PBEsol gives SnPtGd (F-43m) (compare: structure) a PBEsol equilibrium volume of 24.01 Å3/atom, an E_form at the PBEsol level of -0.988 eV atom⁻¹ and a maximum local magnetic moment (PBEsol) of 7.02 Bohr magnetons. PBEsol gives Li2Cu2Co5O10 (P-3m1) (compare: mixture) a PBEsol equilibrium volume of 8.98 Å3/atom, an E_form at the PBEsol level of -1.200 eV atom⁻¹ and a maximum local magnetic moment (PBEsol) of 0.33 Bohr magnetons. PBEsol predicts that CaNaSbO4 (P2/m) (compare: mixture) has a PBEsol equilibrium volume of 12.71 Å3/atom and an E_form at the PBEsol level of -2.095 eV atom⁻¹. PBEsol predicts that Hg3Tl2Se4 (C2/c) (compare: mixture) has a PBEsol equilibrium volume of 27.13 Å3/atom and an E_form at the PBEsol level of -0.245 eV atom⁻¹. Measurements on it find a volume of 27.26 Å³/atom (293 K, diffraction). PBEsol gives Os3ThB2 (P6/mmm) (compare: mixture) a PBEsol equilibrium volume of 13.54 Å3/atom and an E_form at the PBEsol level of -0.368 eV atom⁻¹. PBEsol gives TiWC2 (P63/mmc) (compare: mixture) a PBEsol equilibrium volume of 9.94 Å3/atom and an E_form at the PBEsol level of -0.601 eV atom⁻¹. PBEsol predicts that TaRhP (Pnma) (compare: mixture) has a PBEsol equilibrium volume of 13.87 Å3/atom and an E_form at the PBEsol level of -0.894 eV atom⁻¹. PBEsol predicts that AlWTi2 (Fm-3m) (compare: structure) has a PBEsol equilibrium volume of 15.59 Å3/atom and an E_form at the PBEsol level of -0.244 eV atom⁻¹. PBEsol gives FePO4 (C222) (compare: structure) a PBEsol equilibrium volume of 25.13 Å3/atom, an E_form at the PBEsol level of -1.834 eV atom⁻¹ and a maximum local magnetic moment (PBEsol) of 3.56 Bohr magnetons. When FePO4 (P3121) is measured, the volume is 13.66 Å³/atom (293 K, diffraction). When FePO4 (phase not stated) is measured, the formation enthalpy is -1297 kJ/mol. PBEsol gives NbRhGe (Pnma) (compare: elements) a PBEsol equilibrium volume of 15.14 Å3/atom and an E_form at the PBEsol level of -0.676 eV atom⁻¹. PBEsol gives Y2O3 (R-3c) (compare: structure) a PBEsol equilibrium volume of 14.28 Å3/atom and an E_form at the PBEsol level of -3.605 eV atom⁻¹. When Y2O3 (Ia-3) is measured, the volume is 14.91 Å³/atom (diffraction) and the formation enthalpy is -1905.3 kJ/mol (298 K). PBEsol predicts that MgLa2Sb4 (P-4m2) (compare: elements) has a PBEsol equilibrium volume of 29.65 Å3/atom and an E_form at the PBEsol level of -0.837 eV atom⁻¹. PBEsol predicts that Be2Ti (Fd-3m) (compare: elements) has a PBEsol equilibrium volume of 10.82 Å3/atom, an E_form at the PBEsol level of -0.186 eV atom⁻¹ and a maximum local magnetic moment (PBEsol) of 0.72 Bohr magnetons. PBEsol gives TaIrSi (F-43m) (compare: structure) a PBEsol equilibrium volume of 17.08 Å3/atom and an E_form at the PBEsol level of -0.730 eV atom⁻¹. Measurements on TaIrSi (Pnma) find a volume of 14.64 Å³/atom (diffraction). PBEsol predicts that Cu2YSi2 (I4/mmm) (compare: elements) has a PBEsol equilibrium volume of 15.26 Å3/atom and an E_form at the PBEsol level of -0.665 eV atom⁻¹. PBEsol gives PdNi3S4 (P4_2/m) (compare: mixture) a PBEsol equilibrium volume of 14.65 Å3/atom and an E_form at the PBEsol level of -0.358 eV atom⁻¹. PBEsol predicts that IrCu2O3 (C2/m) (compare: mixture) has a PBEsol equilibrium volume of 11.65 Å3/atom, an E_form at the PBEsol level of -0.506 eV atom⁻¹ and a maximum local magnetic moment (PBEsol) of 0.61 Bohr magnetons. PBEsol predicts that kotulskite (PdTe) (P63/mmc) (compare: mixture) has a PBEsol equilibrium volume of 21.02 Å3/atom and an E_form at the PBEsol level of -0.379 eV atom⁻¹. In experiments on PdTe (P63/mmc), the volume is 21.17 Å³/atom (diffraction) and the formation enthalpy is -9 kcal/mol, or -0.195 eV/atom (298 K). PBEsol predicts that WGe2 (I4/mmm) (compare: elements) has a PBEsol equilibrium volume of 14.91 Å3/atom and an E_form at the PBEsol level of -0.030 eV atom⁻¹. PBEsol predicts that CuAc2CsSe4 (Cmcm) (compare: mixture) has a PBEsol equilibrium volume of 31.34 Å3/atom and an E_form at the PBEsol level of -1.550 eV atom⁻¹. PBEsol predicts that BaSr2As2 (P-3m1) (compare: mixture) has a PBEsol equilibrium volume of 34.96 Å3/atom and an E_form at the PBEsol level of -1.113 eV atom⁻¹. PBEsol predicts that La(OH)3·5H2O (Cm) (compare: mixture) has a PBEsol equilibrium volume of 9.17 Å3/atom and an E_form at the PBEsol level of -1.401 eV atom⁻¹. PBEsol predicts that Ba2Cu3O4Br2 (I4/mmm) (compare: mixture) has a PBEsol equilibrium volume of 20.13 Å3/atom, an E_form at the PBEsol level of -1.466 eV atom⁻¹ and a maximum local magnetic moment (PBEsol) of 0.39 Bohr magnetons. Measurements on Ba2Cu3O4Br2 (I4/mmm) find a volume of 20.31 Å³/atom (diffraction). PBEsol gives Bi3NF6 (Pbcm) (compare: mixture) a PBEsol equilibrium volume of 14.73 Å3/atom and an E_form at the PBEsol level of -1.846 eV atom⁻¹.